## LaGaTe2 [P2_1/m, #11], (0 1 1) surface plane
r2SCAN+rVV10 results
remark: about 1.2 eV more on a face of like energy
semilocal EA: 3.38 eV
ionization potential (semilocal DFT): 4.57 eV

## MgZrAg [P4/nmm, #129]
r²SCAN results
E_f: -0.1 eV atom⁻¹

## TiV5C6 [C2/m, #12]
r²SCAN results
E_f: -0.6 eV atom⁻¹

## Nb2Mn3Si [P6_3/mmc, #194]
r²SCAN results
remark: the magnetic order is undecided
net magnetization: 0.0 μ_B/atom

## In2SbTe [P4/mmm, #123]
r2SCAN+rVV10 results
E_f: -0.3 eV atom⁻¹

## Ag2CuAsO4 [P1, #1]
r²SCAN results
E_f: -0.8 eV atom⁻¹

## Sn2TaNb(PO4)6 [R3, #146]
r2SCANh results
E_f: -2.5 eV atom⁻¹

## rhombohedral HoOF
vdW-DF3-opt2 results
remark: 4f moments left out
net magnetization: 0.0 μ_B/atom

## Sr5Cd3 [I4/mcm, #140]
r²SCAN results
volume per atom: 39 Å³/atom
experiment: volume 39.42 Å³/atom (diffraction)

## WMo2O8 [Cmmm]
r2SCAN+rVV10 results
shear modulus of elasticity: 91 GPa
Young modulus: 242 GPa

## Na2PtS2 [Cmc21]
optB86b-vdW results
volume per atom: 20 Å³/atom

## AgMg2GaTe4 [I-42m], (101) surface
r²SCAN results
surface formation energy: 0.4 J m⁻²